Simulation summary

MnFeB2 (Amm2)
functional: r²SCAN
largest atomic moment: 2.47 μB
magnetisation: 1.55 T
size of the spin polarisation at Fermi level: 19 %
lead of parallel spins over the best other order: 43 meV per magnetic atom
observed: MnFeB2 (alloy, Pnma): saturation moment per atom 0.6816 μB (magnetometry)

CuAu2NbTe4 (P-42m)
functional: an optimally tuned hybrid (PBE-based)
tuned share of exact exchange at short range: 22.3 %
spread of the Wannier function that it's tuned on: 3.35 Å²

Ti10Al3Sb3 (P-62m), (11-22) surface
functional: r²SCAN
surface energy: 1.71 J/m²

AgHg2AlTe4 (I-4)
functional: HSE06
theoretical least direct gap: 0.92 eV
theoretical band gap with spin-orbit coupling: 0.65 eV

Mg3Ni3MnO8 (R-3m)
functional: the RPA on the spins' coupling (on r2SCAN+U's orbitals)
lead of parallel spins by the RPA: -13 meV per magnetic atom

Sm2Co3Ga9 (Cmcm)
functional: r²SCAN
shear modulus: 74 GPa
Young's modulus: 184 GPa

As2TeSe2 (P21/c)
functional: r²SCAN
energy of formation: -0.10 eV per atom

Mn2ZnN (Cmcm), (021) surface
functional: r²SCAN
work function: 3.76 eV

Ag2Al2Te3S (C2)
functional: r2SCAN+rVV10
shear modulus: 17 GPa
Young's modulus: 46 GPa

Hg2SiSe2S2 (C2)
functional: r2SCAN+rVV10
net moment: 0.00 μB per atom

ScPd2Ga (Fm-3m)
functional: r2SCAN+rVV10
surface energy of the lowest termination of the easiest face: 1.53 J/m²
work function of the lowest termination of the easiest face: 4.05 eV

Li3TbTe3 (R-3)
functional: derived from G0W0 from HSE06
remark: 4f levels left out
widening of HSE06's gap by G0W0: 0.79 eV

InAsO4 (I41/a), (001) surface
functional: r²SCAN
ionization potential: 8.27 eV

fluorite-type PtAl2 (Fm-3m), (211) slab
functional: r²SCAN
work function: 4.21 eV

CaV4O9 (P4/n)
functional: PBEsol+DMFT at 600 K, paramagnetic
largest instantaneous local moment along one axis by DMFT: 1.60 μB
paramagnet's largest lasting local moment along one axis by DMFT: 1.02 μB
gap of the paramagnet by DMFT: 1.19 eV

Li6O(PO4)Br (F-43m), (111) slab
functional: r²SCAN
remark: may be polar
surface energy: 0.91 J/m²